Calculated properties

| crystal | symmetry | case | experimental value | functional | remark | result |
|---|---|---|---|---|---|---|
| tetragonal HfTa3WC5 | I4mm, no. 107 | - | - | r2SCAN meta-GGA | - | average volume per atom 11 Å³ per atom |
| Mg5Bi | R32 | (10-10) surface, 4.8 Å film | - | r2SCAN+D3(BJ)-ATM | doubtful | DOS within ~0.2 eV of EF 0.347 states/eV per atom |
| post-perovskite magnesium metagermanate | - | - | MgGeO3 (C2/c): volume = 10.88 Å³/atom (293 K, diffraction) | SevenNet-0 (machine-learned potential) | - | average volume per atom 9 Å³ per atom |
| pyrite-type SiN2 | - | - | - | HSE06 hybrid DFT | - | average volume per atom 7 Å³ per atom |